LAK predicts that galena (PbS) [Fm-3m] has a computed E_g of 1.25 eV. When PbS (Fm-3m) is measured, the band gap is 0.41 eV (cubic, 298 K).
HSE06@PBE gives hexagonal H2CdO2 a computed E_g of 3.26 eV. As measured, H2CdO2 (P-3m1) has a band gap of 4.45 eV (nanostructure, 40 nm, optical absorption).
PBE0@PBE predicts that MgCdHgS3 [P3m1, trigonal] has a computed E_g of 2.41 eV.
PBE predicts that KYS2 [R-3m, rhombohedral] (+1.5% biaxial strain in the (0001) plane, other dimensions held) has a computed E_g of 2.38 eV. In experiments on KYS2 (R-3m), the band gap is 4.01 eV (doped, band edge in photoluminescence excitation).
r2SCAN gives InSbNAs [P3m1] (remark: doubtful: the gap is so narrow that the bands may be crossed or inverted) a computed E_g of 0.08 eV.
GW (G0W0 from PBE) gives Ca4TeS3 [Pm-3m, cubic] a computed E_g of 3.50 eV.
PBE predicts that GaAl2PAs2 [Cm, monoclinic] has a computed E_g of 1.49 eV.
GW (G0W0 from LDA) gives cubic Rb3Sb [Fm-3m] a computed E_g of 1.07 eV. Experimentally, it has a band gap of 1.0 eV (β).
PBE predicts that ScAl2N3 [I-4m2, tetragonal] has a computed E_g of 2.42 eV.
HSE06@PBE gives wurtzite ZnS [P63mc] (at 7.5 GPa) a computed E_g of 3.88 eV. When ZnS (2H, P63mc) at ambient pressure is measured, the band gap is 3.91 eV (2 K, gap at Gamma).
GW (G0W0 from PBE) predicts that rock-salt BaSe [Fm-3m] (at 1.5 GPa) has a computed E_g of 3.00 eV. Experimentally, BaSe (Fm-3m) at ambient pressure has a band gap of 3.58 eV.
PBE predicts that HfSiC2 [P3m1, trigonal] has a computed E_g of 1.24 eV.
HSE06@PBE gives MgCdS2 [P-4m2, tetragonal] (+2% biaxial strain in the (001) plane) a computed E_g of 3.10 eV.
PBEsol predicts that Be (beryllium) [P63/mmc, hexagonal] (at 1.5 GPa) has a computed E_g of 0.00 eV. In experiments on Be (P63/mmc) at ambient pressure, the band gap is 0 eV (a metal, no gap).
PBE gives WRu2 [I4/mmm, tetragonal] a computed E_g of 0.00 eV.
AM05 predicts that GaN (gallium(III) nitride) (at 3 GPa) has a computed E_g of 2.12 eV. In the lab, GaN (2H, P63mc) at ambient pressure shows a band gap of 3.39 eV (direct).
PBE+D3 gives CuAu-ordered GaAlN2 [P-4m2, tetragonal] (-0.5% biaxial strain in the (001) plane) a computed E_g of 2.79 eV.
HSE06@PBE gives Al2SbP [P-4m2, tetragonal] a computed E_g of 1.24 eV.
PBE predicts that cubic boron arsenide [F-43m, cubic] has a computed E_g of 1.21 eV. Measurements on BAs (F-43m) find a band gap of 1.8 eV (approximate value).
HSE06+D3(BJ) predicts that B1 rubidium chloride has a computed E_g of 6.38 eV. Measurements on it find a band gap of 8.3 eV.
PBE predicts that ZnSiN2 (zinc silicon nitride) [R-3m, rhombohedral] (+1% biaxial strain in the (11-20) plane) has a computed E_g of 2.19 eV.
WC gives hcp La [P63/mmc] (-0.75% biaxial strain in the (10-10) plane) a computed E_g of 0.00 eV. Experimentally, unstrained La (fcc, Fm-3m) has a band gap of 0 eV (a metal, no gap).
r2SCAN predicts that Hf2RuC [P63/mmc, hexagonal] has a computed E_g of 0.00 eV.
r2SCAN gives body-centered cubic tantalum metal (+1.5% biaxial strain in the (001) plane, other dimensions held) a computed E_g of 0.00 eV. In experiments on unstrained Ta (Im-3m), the band gap is 0 eV (a metal, no gap).
HSE06@PBE gives InAlPAs [P3m1, trigonal] (-0.75% biaxial strain in the (0001) plane) a computed E_g of 2.01 eV.
HSE03 predicts that AlBN2 [R3m, rhombohedral] has a computed E_g of 4.15 eV.
PBEsol gives TiZr3N4 [I4/mmm, tetragonal] a computed E_g of 0.00 eV.
HSE06 predicts that CaGaSiH [P3m1] (-1.5% biaxial strain in the (0001) plane) has a computed E_g of 0.68 eV.
PBE predicts that Hf2Ge [I4/mcm] (-1.2% biaxial strain in the (001) plane) has a computed E_g of 0.00 eV. Experimentally, unstrained Hf2Ge (I4/mcm) has a band gap of 0 eV (metallic, no gap).
HSE06 predicts that Sc2InYN4 [Cmmm, orthorhombic] has a computed E_g of 1.84 eV.
PBEsol gives rhombohedral germanium monoselenide a computed E_g of 0.28 eV. In experiments on GeSe (Pnma), the band gap is 1.2 eV (optical).
PBEsol gives antifluorite lithium selenide (-2% biaxial strain in the (111) plane) a computed E_g of 2.73 eV.